Computed values

r2SCAN+rVV10 predicts that Cs2AuNb2Cl5 (I4/mmm, tetragonal) has a formation energy from the elements of -1.29 eV per atom.
When AgCrS2 (R3m) is measured, the ordered moment is 2.66 μB (for Cr, 1.5 K, neutron powder diffraction). r²SCAN gives AgCrS2 (R-3m) (remark: the magnetic order is undecided) a maximum magnetic moment on an individual atom of 2.70 μ_B, a μ_0M_s of 0.00 T and a magnetic energy difference ΔE = E_other − E_FM (lowest-energy other order) of -0.4 meV per magnetic atom.
Experiment gives CoI2 (CdI2 type, P-3m1) a Néel temperature of 12 K. r2SCAN+U+rVV10 fit to orders, Monte Carlo gives CoI2 (cobalt diiodide) (Pna21, orthorhombic) (transition: Néel) a Néel temperature T_N from a fit to the energies of magnetic orderings of 79 K.
PBE predicts that TiV2Co3Sb3 (Imm2, orthorhombic) has a maximum magnetic moment on an individual atom of 1.09 μ_B, a μ_0M_s of 0.16 T, an absolute DOS spin polarization at E_F of 99 % and a magnetic energy difference ΔE = E_other − E_FM (lowest-energy other order) of 35 meV per magnetic atom.